{"compound": "HfSSe", "space_group": "#156", "system": "ε_biax = +1.5% in the (0001) plane", "method": "PBE0", "calculated band gap [eV]": 2.10}
{"compound": "Cr₂CoTl", "space_group": "#225", "method": "PBE", "net magnetic moment [μB per atom]": 1.98}
{"compound": "forsterite (dimagnesium silicate)", "system": "uniaxial [100] strain of +0.8%", "experiment": "unstrained Mg2SiO4 (forsterite, Pnma): band gap = 7.8 eV", "method": "r²SCAN", "calculated smallest direct gap [eV]": 5.660}
{"compound": "YAlO3", "space_group": "Imma", "system": "+2% biaxial strain in the (001) plane, other dimensions held", "method": "HSE06@PBE", "calculated band gap [eV]": 6.31}
{"compound": "simple cubic elemental antimony", "system": "at 4 GPa", "experiment": "Sb (Pm-3m) at ambient pressure: volume = 31.55 Å³/atom (diffraction)", "method": "PBEsol", "volume [Å³ per atom]": 27.1}
{"compound": "high quartz (silicon(IV) oxide)", "experiment": "volume = 13.23 Å³/atom (diffraction)", "method": "SevenNet-0+D3(BJ) (machine-learned potential)", "volume [Å³ per atom]": 13.8}
{"compound": "PtPdF₈", "space_group": "#5", "system": "under uniaxial strain of +1% in the [100] direction, other dimensions fixed", "method": "PBE", "energy relative to the unstrained cell [meV/atom]": -0.068, "uniaxial stress, positive in tension [GPa]": 0.723}
{"compound": "HfTiBr8", "space_group": "P2", "method": "r²SCAN", "remark": "doubtful", "hole mass (harmonic mean over directions) [m_e]": 1.295}